Mg2Zr3O8 [C2/m] by hybrid DFT (HSE06) -> calculated least direct gap 5.61 eV
Zr3SnN [Cmcm] by DFT (r2SCAN) -> volume 18.4 Å³ per atom
Mn2SiO4 [Pnma] by hybrid DFT (HSE06) -> calculated band gap 3.78 eV
ZrIn3(112) surface [I4/mmm, tetragonal] by RPA, on RPBE's structures -> adsorption energy of CO in the RPA -1.12 eV
LaSbS3 [P21/c, monoclinic] by DFT (r2SCAN) -> net magnetic moment 0.00 μB per atom
CuTaS3 [Pnma, orthorhombic], neutral Cu vacancy (VCu) by DFT (r2SCAN) -> change of the net moment by a vacancy 0.00 μB
CaLaCrVO6 [Pc] by r2SCAN+U -> volume 11.3 Å³ per atom
ZrW2O8 [P-3m1] by r2SCAN+rVV10 -> calculated least direct gap 4.06 eV [measured: ZrW2O8 (P213): band gap 4.0 eV]